Calculated properties

Crystal; Symmetry; System; Functional; Mean atomic volume [Å3/atom]; measured
MoWO6; P4mm; -1.2% uniaxial strain along [110]; DFT-PBE; 14; -
Al; -; initial structure: fcc; optB88-vdW; 17; volume 16.60 Å³/atom (diffraction)
T′-La₂PdO₄; I4/mmm; -; MACE-MPA-0 (machine-learned potential); 15; volume 14.82 Å³/atom (diffraction)
KLaRu2O6; P4/mmm; -2% biaxial strain in the (100) plane; DFT-PBEsol; 12; -